Calculated properties

PBE+U run on orthorhombic ZnTiO3 (space group Pna21, #33), (010) facet, 5.1 Å slab finished: EA = 3.23 eV
PBE run on tetragonal TiRuIrAl (space group P4mm, #99), neutral Ti-on-Al antisite defect (Ti_Al), 32-atom host supercell (remark: doubtful: the moment doesn't fit the electron count, so bands are partly filled on this k-mesh) finished: total spin moment m_s of the cell = 0.572 Bohr magnetons, maximum site-projected spin moment = 0.055 Bohr magnetons
PBE run on rhombohedral Li2CdSiGe2 (space group R3m, #160), (11-20) facet, 4.3 Å slab finished: mean distance to the closest neighbouring atom = 2.543 Å, slab thickness between the outermost nuclei = 2.953 Å, shortest interatomic distance = 2.389 Å
PBE run on Na2Bi2S3Te (space group Cm), (010) surface, 4.2 Å film finished: mean distance to the closest neighbouring atom = 2.634 Å, slab thickness between the outermost nuclei = 3.392 Å, shortest interatomic distance = 2.537 Å
PBE run on Cu2Sb-type Mn2As, (001) facet, 19.0 Å slab finished: mean distance to the closest neighbouring atom = 2.465 Å, slab thickness between the outermost nuclei = 16.62 Å, shortest interatomic distance = 2.428 Å
PBE run on orthorhombic MgHf2O5 (space group Cmcm, #63), (010) facet, 10.4 Å slab finished: EA = 3.54 eV
PBE run on monoclinic Ga2Al2SiO8 (space group Cm, #8), Hg substituting for Al (Hg_Al) (6-fold site), sublattice concentration 1/4 (remark: doubtful) finished: total spin moment m_s of the cell = 0.499 Bohr magnetons, maximum site-projected spin moment = 0.114 Bohr magnetons
PBE run on Ti2SiGe3 (space group C2), (100) surface, 6.4 Å film finished: surface energy per unit area = 1.47 J m⁻²
r²SCAN run on trigonal Pb3S2Se (space group P-3m1, #164) finished: calculated max. energy gap near E_F = 0.432 eV, calculated HOMO-LUMO energy gap ΔE_HL = 0.432 eV
PET-OMat-S (machine-learned potential) run on wurtzite CdS, neutral Cd vacancy (V_Cd), S-rich limit, 36-atom supercell finished: E_form = 2.42 eV
PBE run on tetragonal TiGeO4 (space group P-421m, #113), (001) facet, 5.9 Å slab (remark: doubtful: it includes the strain energy of another functional's geometry) finished: surface energy per unit area = 0.82 J m⁻²
PBEsol run on fcc Al, (111) facet, 16.2 Å slab finished: DOS within ~0.2 eV of E_F = 0.421 states/eV per atom
PBEsol run on ZrO2, slab cut parallel to the (001) plane, ~8 Å thick finished: EA = 2.17 eV
LAK run on monoclinic IrPt3GeSi3 (space group Pm, #6), Ga substituting for Pt (Ga_Pt) (next to 1 Ge, 2 Ir, 2 Pt and 5 Si), doped with 8.33% gallium finished: DOS within ~0.4 eV of E_F = 0.249 states/eV per atom
PET-OMAD-S (machine-learned potential) run on hexagonal MoC (space group P63/mmc, #194), Sn substituting for Mo (Sn_Mo), sublattice concentration 1/18 finished: substitutional energy = 4.25 eV
PBE run on Zn5S2Se2Te (space group Imm2), (100) surface, 8.0 Å film finished: VBM depth below vacuum = 5.13 eV
PBEsol run on monoclinic IrRh2Al3 (space group C2/m, #12), (001) facet, 19.0 Å slab finished: E_vac − E_F = 4.99 eV
PBE run on rhombohedral AlBAs2 (space group R3m, #160), (11-20) facet, 7.4 Å slab finished: mean distance to the closest neighbouring atom = 2.165 Å, slab thickness between the outermost nuclei = 6.585 Å, shortest interatomic distance = 2.061 Å
CHGNet 0.3.0 (machine-learned potential) run on cubic Ti (space group Fm-3m, #225), (111) facet, 4.7 Å slab finished: surface energy per unit area = 0.64 J m⁻²; vs lab value: Ti (phase not stated): mean surface energy 1.7 J/m² (high temperature, printed temperature unit doubtful)
PBEsol run on rock-salt InN (space group Fm-3m), (001) surface, 18.6 Å film (remark: doubtful) finished: E_vac − E_F = 4.28 eV
r²SCAN run on SnGe11 (space group P3m1), Bi substituting for Ge (site 10 of 11), 1 in 44 (remark: doubtful: it includes the strain energy of another functional's geometry) finished: substitutional energy = 0.99 eV
rVV10 run on alpha-GeSe (space group Pnma), sheet, 1 layer finished: EA = 3.55 eV; vs lab value: GeSe (Pnma): electron affinity 4.27 eV (ionisation energy less the band gap)
PBEsol run on trigonal ordered In0.5Ga0.25Al0.25O (space group P-3m1, #164), neutral interstitial Al (Al_i), relative to the pure elements, supercell of 32 atoms (remark: doubtful) finished: E_form = 0.98 eV
PBEsol run on trigonal ordered Sc0.5In0.25Al0.25N (space group P3m1, #156), neutral Sc-on-Al antisite defect (Sc_Al), 32-atom host supercell finished: avg. 1NN radial relaxation around the defect (+ outward, − inward) = 0.107 Å, maximum host-atom displacement = 0.144 Å